Simulation summary

crystal  symmetry  case  functional  remark  calculated band gap [eV]  measured
SrGeTeO6  P312  -  DFT (LDA)  -  3.22  -
TlHF2  R-3m  -1% uniaxial strain along [0001]  DD-r²SCANH  -  6.79  -
TiVGe  P4/nmm  +1.2% shear strain between [001] and [110]  SG4  -  0.00  -
PdTl2F6  Fm-3m  -2.25% uniaxial strain along [110]  HSE03  -  2.67  -
Hf2CO  P4/nmm  -  DFT (r2SCAN)  -  0.00  -
Na2YKI5Br  P1  on the lattice of Na2YAgI5Br  DFT (LDA)  -  3.22  -
Ga4AsBi3  P-43m  -  r²SCAN+D3(BJ)  -  0.00  -
LaAlSeS  Pm  -1.6% biaxial strain in the (001) plane  HISS  -  0.81  -
InAl4P4As  R3m  +1% uniaxial strain along [1-100]  hybrid DFT (HSE06)  -  1.87  -
MgMoO4  C2/c  -  hybrid DFT (HSE06)  -  4.49  MgMoO4 (C2/m): optical gap = 4.97 eV (the energy at which the edge's Urbach tails converge, from 100 to 500 K, by optical absorption, on a single crystal)
L12 Pt3Al  -  +1.6% biaxial strain in the (110) plane, other dimensions held  hybrid DFT (HSE06)  -  0.00  -
Zn3SSe2  I-4m2  -  hybrid DFT (HSE06)  -  2.56  -
Mo  Ibam  -  MS-PBEl  -  0.00  Mo (phase not stated): band gap = 0 eV (a metal, no gap)
LuTaO4  Cmc21  -  HSEsol  -  5.15  -
RbNaI2O6  Pm  -  hybrid DFT (HSE06)  -  4.06  -
MoMn2Al  Fm-3m  -4.5% biaxial strain in the (001) plane, other dimensions held  DFT (r2SCAN)  doubtful  0.00  -
La2Zr2O5S2  I4/mmm  at 6 GPa  hybrid DFT (HSE06)  -  3.14  -
CaZnOS  P6_3mc  -  r²SCAN+rVV10  -  3.39  band gap = 3.7 eV (hexagonal)
W2Si  P-3m1  -  hybrid DFT (HSE06)  -  0.00  -
Sn2GeSi  Pmm2  +1.5% biaxial strain in the (001) plane  DFT-PBEsol  -  0.00  -
TaGe  Fm-3m  -  MS2  -  0.00  -
InAl3P2As2  Cmm2  -  PBE0  -  2.63  -
Ba2ZrSnO6  I4/m  -  DFT (LDA)  -  4.34  BaZr0.5Sn0.5O3 (alloy, Pm-3m): band gap = 4.2 eV (UV-vis diffuse reflectance at room temperature)
CaCu2GeSi  I4mm  -  DFT (LDA)  -  0.00  -
ZnGa2SeSTe2  P1  -  hybrid DFT (HSE06)  -  2.15  -
In3SbP2As2  Amm2  on the lattice of In3GaP2As2  mTASK  -  0.00  -
TaAgAl  I4mm  on the lattice of TaPtAl  hybrid DFT (HSE06)  -  0.00  -
Sc4InC2S  P-6m2  -  DFT-PBEsol  -  0.00  -
In2PbI5Cl  P1  -  hybrid DFT (HSE06)  -  1.73  -
F  Cmce  at 1 GPa  HSE06+D3  -  6.42  -
Ge3Se4O2  P1  +1.2% biaxial strain in the (010) plane  GW (G0W0@r²SCAN)  -  2.59  -
Bi3AsSe3Te3  R3m  on the lattice of Bi3SbSe3Te3  r²SCAN+D3(BJ)  -  0.67  -